B1 magnesium selenide, +1.2% uniaxial strain along [001] | PBEsol | static dielectric constant ε0 17.9
monoclinic Li6H5F (space group C2/m, no. 12) | PBEsol | static dielectric constant ε0 11.4
Mg3Zn2Te5 (space group I-4m2), +0.75% uniaxial strain along [001] | PBEsol | static dielectric constant ε0 9.4
BaSrSn2N4 (space group I-4), +1% uniaxial strain along [110] | PBEsol (remark: doubtful) | static dielectric constant ε0 17.3
Al5Ga3O12 (space group P1) | r2SCAN+D4 | static dielectric constant ε0 13.3
monoclinic Fr2Na3Cl5 (space group C2/m, no. 12) | r2SCAN | static dielectric constant ε0 6.3
RbMgInCl6 (space group P312) | PBEsol | static dielectric constant ε0 6.0
monoclinic Ca4LaB3O10 (space group Cm, no. 8), at 10 GPa | r2SCAN | static dielectric constant ε0 9.7; vs measured: Ca4LaB3O10 (Cm) at ambient pressure: static permittivity 14.3 (along b, free permittivity ε22)
Mg2CdO3 (space group Immm) | r2SCAN+D3(BJ) | static dielectric constant ε0 17.0
trigonal BaRhO6I (space group P312, no. 149), +2.25% shear strain between [11-20] and [0001] | r2SCAN | static dielectric constant ε0 9.7
tetragonal RbLiBr2 (space group P4/nmm, no. 129) | PBEsol | static dielectric constant ε0 8.1
KMg2Cd2P3 (space group R-3m) | PBEsol (remark: doubtful) | static dielectric constant ε0 16.1